At the HSE06 level, La<sub>2</sub>Zr<sub>2</sub>O<sub>5</sub>Se<sub>2</sub> (space group I4/mmm) (at p = 6 GPa) shows an atomic volume of 17.8 Å^3/atom. According to HISS, cubic tin telluride (-1.5% uniaxial strain parallel to [001]) has an atomic volume of 32.0 Å^3/atom. In experiments on unstrained SnTe (Fm-3m), the volume is 31.55 Å³/atom (diffraction).